When Au substituting for In in corundum-type In2O3 (space group R-3c) (3.57% Au) is calculated with DFT (PBEsol) (remark: doubtful: the moment doesn't fit the electron count, so bands are partly filled on this k-mesh), the total spin moment m_s of the cell is 1.75 μ_B and the maximum spin magnetic moment on a single atom is 0.712 μ_B. When Cu substituting for Pt (next to 3 Al and 5 Ru) in Ru3Pt4NiAl4 (space group Cm) (1 in 12) is calculated with PET-OMAD-S (machine-learned potential), the ΔE_sub is 1.1 eV. We ran r2SCAN meta-GGA on ScTa2Ru (010) (space group Immm, No. 71) (9.0 Å film) and found that its mean distance to the closest neighbouring atom is 2.669 Å, its slab thickness between the outermost nuclei is 6.805 Å and its minimum interatomic distance is 2.590 Å. When BeCdZnTe3 (space group P3m1, No. 156) is calculated with DFT (PBEsol) (remark: doubtful), the low-frequency dielectric constant is 11. We ran r2SCAN meta-GGA on Rb3Lu2ScPo6 (space group C2/m, No. 12) and found that its harmonic mean of the directional hole effective masses is 0.244 mₑ, its Hill shear modulus is 17.04 GPa, its Young's modulus (Voigt–Reuss–Hill average) is 42.43 GPa, its energy of mixing ΔE_mix (reference states: RbScPo2 and RbLuPo2, both in space group R-3m) is 1.666 meV/atom, its isotropic Poisson ratio (VRH) is 0.245 and its polycrystalline P-wave velocity is 2.707 km s⁻¹. We ran DFT-LDA on a neutral V_As center (6-fold site) in K7TaAs4 (space group Pmn21, No. 31) (24-atom cell) and found that its theoretical widest DOS gap near the Fermi level E_F is 0.528 eV and its theoretical occupied-unoccupied gap is 0.000 eV. Experiment gives undoped K7TaAs4 (Pmn21) a band gap of 1.8 eV. We ran MACE-MPA-0 (machine-learned potential) on V3Mo2Ru (space group P4/mmm, No. 123) and found that its bulk modulus is 276 GPa. We ran rev-vdW-DF2 on Si substituting for C in Zr3AlC2 MAX phase (space group P63/mmc) (1 in 16) and found that its DOS within ~0.4 eV of E_F is 0.320 states/eV per atom. We ran DFT (PBEsol) on Cl substituting for Se (next to 6 Sn) in SrSn2Se3 (space group P-3m1) (1 in 12) (remark: doubtful) and found that its theoretical widest DOS gap near the Fermi level E_F is 0.249 eV. We ran r2SCAN+D3(BJ) on an I_S center in LaCu2Bi2S2O4 (space group C2/m, No. 12) (1 in 8) and found that its ΔE_sub is -0.3 eV. When a neutral V_Ge center (site 1 of 3) in Sn2Ge3SSe4 (space group Cm, No. 8) (30-atom cell, from the pure elements) is calculated with MACE-MPA-0 (machine-learned potential), the E_form is 0.1 eV. We ran DFT (PBEsol) on a neutral V_N center (next to 1 In and 5 Sc) in YSc3In2N6 (space group Amm2, No. 38) (24-atom cell) (remark: doubtful) and found that its total spin moment m_s of the cell is 0.140 μ_B and its maximum spin magnetic moment on a single atom is 0.023 μ_B.